Calculated properties

Formula  Symmetry  System  Method  Calculated band gap [eV]  experiment
Hf3TiS8  P-3m1  sheet, 3 layers  PBE+D3(BJ)  0.6  -
CdO  F-43m  -  HSE06  1.0  CdO (Fm-3m): optical gap 2.1 eV (mostly optical gaps, may exceed electronic gap)
rhombohedral BN  -  -  HSE06  5.4  optical gap 5.95 eV (3-layer polytype, 8 K, micro-photoluminescence)
TiAl$_{2}$(1 0 0) slab  No. 65  9.8 Å thick film  RPBE  0.0  -
Cd$_{2}$ZnTe$_{3}$(1 1 0) slab  No. 36  4.4 Å thick film  HSE06@PBE  3.2  -
CdI2-type HfS$_{2}$  -  2D sheet, 2L  HSE06  1.9  bulk HfS2 (P-3m1): band gap 1.96 eV (indirect)
GaTe  -  sheet  SCAN  1.2  -
GaAl$_{2}$PAs$_{2}$(0 1 0) slab  No. 44  18.0 Å thick film  HSE06@PBE  1.7  -